Simulation summary

* α-AgGaO2 in R-3m: RPBE isotropic shear modulus 43.3 GPa, isotropic Young's modulus 116 GPa, isotropic Poisson's ratio 0.341, elastic constant C11 199 GPa, elastic constant C12 73.9 GPa, elastic constant C13 56.9 GPa
* HT-LiCoO2: r2SCAN+U isotropic shear modulus 105 GPa, isotropic Young's modulus 260 GPa, isotropic Poisson's ratio 0.236, elastic constant C11 406 GPa, elastic constant C12 105 GPa, elastic constant C13 65.4 GPa [experimental value: shear modulus = 80 GPa (pulse-echo ultrasound), Young's modulus = 198 GPa (pulse-echo ultrasound), Poisson's ratio = 0.24 (pulse-echo ultrasound)]